With PBEsol, we obtain for MgCu<sub>2</sub>S<sub>2</sub> [#164] a cell volume per atom of 15 A^3/atom.
With r2SCAN+rVV10, we obtain for Ru<sub>2</sub>Cu [#139] a cell volume per atom of 13 A^3/atom.
Calculations on Al<sub>4</sub>N<sub>3</sub>P [#6] (-1.5% biaxial strain in the (001) plane) with HISS yield a cell volume per atom of 12 A^3/atom.
Calculations on Sr<sub>2</sub>CuAl [#160] with MACE-MPA-0 (machine-learned potential) yield a cell volume per atom of 34 A^3/atom.
With r²SCAN, we obtain for CrB-type scandium monosilicide a cell volume per atom of 18 A^3/atom.
Calculations on LaSn<sub>2</sub> [#227] with AM05 yield a cell volume per atom of 28 A^3/atom.
Calculations on MgLu3Y2 [P4/mmm] with PBEsol yield a cell volume per atom of 28 A^3/atom.
Calculations on AlB<sub>2</sub> (aluminum diboride) [#191] with r²SCAN yield a cell volume per atom of 8 A^3/atom.
With PET-OMat-S (machine-learned potential), we obtain for NbP<sub>2</sub> (niobium diphosphide) [#12] (+2.4% uniaxial strain along [010]) a cell volume per atom of 17 A^3/atom.
With PET-MAD-S 1.6 (machine-learned potential), we obtain for NbRu5Al4 [P4/mmm] a cell volume per atom of 14 A^3/atom.
Calculations on RuSn [#221] with HSE06 yield a cell volume per atom of 16 A^3/atom.
With optB88-vdW, we obtain for TiPt8 [I4/mmm] a cell volume per atom of 16 A^3/atom. In experiments on TiPt8 (I4/mmm), the volume is 14.96 Å³/atom (diffraction).